DFT results

| Crystal | Symmetry | Functional | Remark | Result | experiment |
|---|---|---|---|---|---|
| Pd | No. 225 | AM05 | - | C44 81.26 GPa; ν_VRH 0.377; isotropic aggregate VP 4.810 km s⁻¹; aggregate shear-wave velocity VS 2.138 km s⁻¹; Debye temperature (elastic) 294.2 K | C44 71.7 GPa (fcc, 298 K), Poisson's ratio 0.39 (296 K, annealed), longitudinal speed of sound 4.68 km/s, transverse speed of sound 1.958 km/s (298 K, quasi-isotropic), Debye temperature 275 K |
| L12 Ni3Pt | Pm-3m | LDA | - | C44 158.9 GPa; largest local spin magnetic moment μ_spin 0.568 μB; ν_VRH 0.320; isotropic aggregate VP 5.495 km s⁻¹; aggregate shear-wave velocity VS 2.826 km s⁻¹; Debye temperature (elastic) 420.0 K | - |
| NbN | Fm-3m | LDA | - | C44 87.56 GPa; ν_VRH 0.311; isotropic aggregate VP 7.984 km s⁻¹; aggregate shear-wave velocity VS 4.180 km s⁻¹; Debye temperature (elastic) 637.0 K | C44 117 GPa (295 K, neutron scattering), Poisson's ratio 0.26 (sound velocity), Debye temperature 363 K (calorimetric, heat capacity); NbN (hexagonal epsilon-NbN, P63/mmc): longitudinal speed of sound 8.77 km/s (ceramic, 300 K, ultrasonic interferometry), transverse speed of sound 4.91 km/s (ceramic, 300 K, ultrasonic interferometry) |
| Nb5C2N3 | No. 166 | MACE-MPA-0 (machine-learned potential) | - | C44 81.62 GPa; ν_VRH 0.388; isotropic aggregate VP 7.112 km s⁻¹; aggregate shear-wave velocity VS 3.044 km s⁻¹; Debye temperature (elastic) 458.1 K | - |
| Ag | Fm-3m | PBEsol | - | C44 53.57 GPa | C44 46.1 GPa (fcc, 298 K) |
| TaCuAl2 | I4/mmm | PET-OMat-S (machine-learned potential) | - | C44 52.07 GPa; ν_VRH 0.393 | - |
| fcc Au | - | PBE | - | C44 26.38 GPa; ν_VRH 0.437; isotropic aggregate VP 3.010 km s⁻¹; aggregate shear-wave velocity VS 1.005 km s⁻¹; Debye temperature (elastic) 130.1 K | C44 42 GPa (fcc, 298 K), Poisson's ratio 0.42 (fcc), longitudinal speed of sound 3.24 km/s (approximate), transverse speed of sound 1200 m/s, or 1.2 km/s (293 K, hard drawn), Debye temperature 164 K (calorimetric) |
| TiCu | No. 166 | EAM (force field) | doubtful: it relaxed to a cell whose proportions differ from the given one's by over 8% | C44 32.57 GPa; ν_VRH 0.355; isotropic aggregate VP 4.578 km s⁻¹; aggregate shear-wave velocity VS 2.171 km s⁻¹; Debye temperature (elastic) 294.7 K | Cu0.5Ti0.5 (alloy, amorphous): Debye temperature 326 K (calorimetric, melt-spun ribbon, from low-temperature T^3 term, pulse calorimetry); TiCu (amorphous): Poisson's ratio 0.36 (293 K) |
| CrVPt2Cd2 | No. 160 | PET-OMat-S (machine-learned potential) | not the ground state | C44 16.10 GPa | - |
| ordered Mg0.5Hg0.5S0.75Se0.25 | No. 156 | SevenNet-l3i5 (machine-learned potential) | - | C44 13.82 GPa | - |
| Ge5Si7 | No. 156 | PET-OMAD-S (machine-learned potential) | - | C44 39.17 GPa; ν_VRH 0.254; empirically estimated Vickers hardness 6.943 GPa; isotropic aggregate VP 6.156 km s⁻¹; aggregate shear-wave velocity VS 3.535 km s⁻¹; Debye temperature (elastic) 423.4 K | - |
| ordered GaP0.25As0.5Sb0.25 | No. 160 | PET-MAD-S 1.6 (machine-learned potential) | - | C44 35.98 GPa; ν_VRH 0.237; empirically estimated Vickers hardness 5.981 GPa; isotropic aggregate VP 4.741 km s⁻¹; aggregate shear-wave velocity VS 2.783 km s⁻¹; Debye temperature (elastic) 320.2 K | - |
| FeCo2Ni | I4/mmm | SevenNet-l3i5 (machine-learned potential) | - | C44 151.3 GPa; ν_VRH 0.299 | - |
| TaCd3 | No. 221 | r²SCAN | - | C44 67.63 GPa; ν_VRH 0.297; isotropic aggregate VP 4.070 km s⁻¹; aggregate shear-wave velocity VS 2.186 km s⁻¹; Debye temperature (elastic) 270.6 K | - |
| hexagonal K3Bi | No. 194 | PBEsol | - | C44 4.48 GPa; isotropic aggregate VP 2.527 km s⁻¹; aggregate shear-wave velocity VS 1.391 km s⁻¹; Debye temperature (elastic) 130.7 K | - |
| InGaScAs3 | No. 107 | MACE-MPA-0 (machine-learned potential) | - | C44 22.55 GPa; ν_VRH 0.266; isotropic aggregate VP 4.177 km s⁻¹; aggregate shear-wave velocity VS 2.360 km s⁻¹; Debye temperature (elastic) 276.3 K | - |